DFT results

We ran DFT-LDA on Mn2Ga5 (P4/mbm) (at 6 GPa) and found that its net magnetic moment μ is 0.5 μB per atom. In the lab, Mn2Ga5 (P4/mbm) at ambient pressure shows a saturation moment per atom of 0.3871 μB (magnetisation measurement).